Calculated properties

According to r2SCAN, the (100) face of tetragonal Cd₃Hg₂SeTe₄ (space group I4̄m2, no. 119) (9.3 Å film) has a calculated direct gap E_g,dir of 1.179 eV.

At the r2SCANh level, the (100) face of tetragonal Pb₃STe₂ (space group I4/mmm, no. 139) (4.5 Å film) shows a calculated direct gap E_g,dir of 1.838 eV.

At the PBEsol level, β-lithium gallate shows a calculated direct gap E_g,dir of 3.258 eV. Experimentally, LiGaO2 (Pna21) has a band gap of 5.6 eV (powder, optical band gap).

At the HSE06@PBE level, a two-dimensional structure of monoclinic ordered Sn₀.₅Ge₀.₅Se (space group P2₁/m, no. 11) (1 layer) shows a calculated direct gap E_g,dir of 1.587 eV.